crystal; space group; method; volume [Å³ per atom]; experimental value
Ba3Lu4O9; R3; r²SCAN+rVV10; 16.0; volume 16.24 Å³/atom (diffraction)
ZrTi2VC4; Cmmm; r2SCAN; 10.5; -
CuSb3; R-3m; r²SCAN+rVV10; 23.7; -
Bi16Ti15WO56; P-1; r2SCAN; 12.9; -